| Formula | Space group | System | Functional | Remark | Result | experimental value |
|---|---|---|---|---|---|---|
| trigonal TaTi₂S₂Se₄ | P3m1 | - | HSE06+D3(BJ) | - | electronic DOS in a window of about ±0.2 eV centered on the Fermi energy 0.200 states/eV per atom | - |
| Pb2Hg2SeTe3 | P-4m2 | - | GGA-PBEsol | - | formation enthalpy -0.1 eV/atom | - |
| ZnNiO2 | R3m | spins up-up-down-down | GGA-PBEsol | - | electronic DOS in a window of about ±0.4 eV centered on the Fermi energy 0.725 states/eV per atom; largest atomic spin magnetic moment 1.231 μ_B | - |
| trigonal VMo₂Si₃C₆ | P3m1 | - | SCAN+rVV10 | doubtful: the cell isn't fully relaxed | formation enthalpy 0.0 eV/atom | - |
| In8Ga3 | C2/m | - | r2SCAN meta-GGA | - | density 7.077 g/cm^3; average nearest-neighbor distance ⟨d_NN⟩ 3.139 Å; ⟨d⟩ from the Ga site to its 12 NNs 3.244 Å | - |
| orthorhombic ordered Mg₀.₇₅Hg₀.₂₅S₀.₇₅Se₀.₂₅ | Amm2 | - | GGA-PBEsol | - | static ε_r 9 | - |
| orthorhombic WAlO₄ | Immm | external pressure of 15 GPa | PET-MAD-S 1.6 (machine-learned potential) | - | V/N 10 Å³/atom | WAlO4 (C2/m) at ambient pressure: volume = 9.78 Å³/atom (diffraction) |
| monoclinic HfTi₂N₃ | C2/m | (010) in-plane biaxial strain of +0.5% | r2SCAN meta-GGA | - | a-axis length 9.763 Å; b lattice parameter 4.339 Å; c-axis lattice parameter 6.191 Å; density 8.432 g/cm^3; average nearest-neighbor distance ⟨d_NN⟩ 2.124 Å; minimum first-shell distance around Ti 2.077 Å | - |